PBEsol+SOC gives CCrN2W2 [#5] (5 GPa) a total magnetic moment per atom of 0.17 Bohr magnetons per atom. r2SCAN+rVV10 predicts that RhCo4 [I4/m] has a total magnetic moment per atom of 1.71 Bohr magnetons per atom. optB86b-vdW gives Mg2O8OsRu [#3] a total magnetic moment per atom of 0.14 Bohr magnetons per atom. PBEsol predicts that Mo2PtS10Sn2 [#164] has a total magnetic moment per atom of 0.00 Bohr magnetons per atom. LAK gives B2 CoHf (at the lattice parameters of CoIn) a total magnetic moment per atom of 0.49 Bohr magnetons per atom. TPSSh gives CrNaS4Ti [#8] (5 GPa) a total magnetic moment per atom of 0.43 Bohr magnetons per atom. PBEsol predicts that Co4TaW [#65] (at the lattice parameters of TaWMo4) has a total magnetic moment per atom of 0.41 Bohr magnetons per atom. HSE06 gives Al2CoCu [#123] a total magnetic moment per atom of 0.26 Bohr magnetons per atom. HSE06 gives MnPb2 [#140] (remark: not the ground state) a total magnetic moment per atom of 1.45 Bohr magnetons per atom. vdW-DF2 gives HfVSe4 [P2/m] a total magnetic moment per atom of 0.18 Bohr magnetons per atom. PBEsol gives As2Co2La [#69] a total magnetic moment per atom of 0.33 Bohr magnetons per atom. In the lab, As2Co2La (I4/mmm) shows a saturation moment per atom of 0.2 μB (single crystal, 2 K, magnetization against field). r2SCAN predicts that Ca2Ni2V [#12] has a total magnetic moment per atom of 0.00 Bohr magnetons per atom. HSE06 gives AlCoGe [#129] a total magnetic moment per atom of 0.23 Bohr magnetons per atom. LDA predicts that S5Te3V3Zr [#156] (at the lattice parameters of Hf3ZrS5Te3) has a total magnetic moment per atom of 0.29 Bohr magnetons per atom. OFR2 predicts that B3CFe8 [#89] has a total magnetic moment per atom of 1.34 Bohr magnetons per atom. PBEsol predicts that FeCo2In3Ga [C2/m] (remark: doubtful) has a total magnetic moment per atom of 0.03 Bohr magnetons per atom.